First-principles data

| formula | space group | case | method | remark | volume [Å³ per atom] | experiment |
|---|---|---|---|---|---|---|
| ordered Mg₀.₂₅Zn₀.₇₅O | I-42m, no. 121 | -1.5% (001) biaxial strain | SevenNet-l3i5 (machine-learned potential) | - | 12.3 | - |
| Cs₃Bi | Fm-3m, no. 225 | under 2 GPa pressure | DFT-PBEsol | - | 42.3 | - |
| CsCl-type HfPt | - | - | DFT-PBE | - | 18.4 | volume 16.85 Å³/atom (diffraction) |
| CaGaGeH | P3m1, no. 156 | +1% (0001) biaxial strain | DFT-r2SCAN | - | 17.8 | unstrained CaGaGeH (P3m1): volume 17.90 Å³/atom (diffraction) |
| chalcopyrite CuGaS₂ | I-42d, no. 122 | - | DFT-PBE | - | 19.2 | volume 18.75 Å³/atom (diffraction) |
| Li₄AsH | I4₁/a, no. 88 | -0.75% axial strain in the [001] direction | AM05 | - | 14.9 | - |
| ScB₅P₆ | Amm2, no. 38 | - | PBE+D3(BJ) | - | 15.5 | - |
| W₂Re | Fmmm, no. 69 | - | PET-MAD-S 1.6 (machine-learned potential) | - | 15.5 | - |
| K2SnCl6 | P21/c | - | PET-OMat-S (machine-learned potential) | - | 31.3 | K2SnCl6 (P4/mnc): volume 27.61 Å³/atom (diffraction) |
| HFeSe₂ | Pnnm, no. 58 | +4.5% (100) biaxial strain | DFT (LDA) | - | 13.9 | - |
| NbTi₃O₈ | C2/m, no. 12 | +1.2% axial strain in the [100] direction | MACE-MPA-0 (machine-learned potential) | - | 11.2 | - |
| Hf2SSe3 | P3m1 | - | PET-MAD-S 1.6+D3(BJ) (machine-learned potential) | - | 24.3 | - |
| chalcopyrite CdGeAs₂ | - | - | DFT (LDA) | - | 24.3 | - |
| antiperovskite Fe₃RhN | Pm-3m, no. 221 | +1% (001) biaxial strain | MACE-MPA-0 (machine-learned potential) | - | 11.6 | - |
| HfVSe₄ | P4/mmm, no. 123 | - | CHGNet 0.3.0 (machine-learned potential) | - | 21.5 | - |
| GaAl₂P₃ | P3m1, no. 156 | - | MACE-MPA-0 (machine-learned potential) | - | 20.8 | - |
| Sb₂Se₃ | C2/m, no. 12 | - | DFT (LDA) | - | 25.6 | Sb2Se3 (Pnma): volume 26.92 Å³/atom (diffraction) |
| ZnFe₂S₄ | Fd-3m, no. 227 | - | DFT-PBEsol | - | 15.4 | - |
| Rb₂PbCuBr₆ | P4/mmm, no. 123 | under 1.5 GPa pressure | PET-MAD-S 1.6 (machine-learned potential) | - | 32.6 | - |
| Na | Fm-3m, no. 225 | - | DFT-PBEsol | doubtful | 36.4 | Na (Im-3m): volume 39.49 Å³/atom (293 K, diffraction) |
| GeSb₂Te₄ | I-4m2, no. 119 | under 1 GPa pressure | PET-MAD-S 1.6 (machine-learned potential) | - | 31.1 | - |
| ScN | P6₃/mmc, no. 194 | starting model isostructural with NiAs | MACE-MPA-0 (machine-learned potential) | - | 12.0 | ScN (Fm-3m): volume 10.94 Å³/atom (diffraction) |
| LaBi | Fm-3m | - | MACE-MPA-0 (machine-learned potential) | - | 37.2 | - |
| Ga₂AlAs₃ | P3m1, no. 156 | - | DFT-PBE | - | 23.7 | - |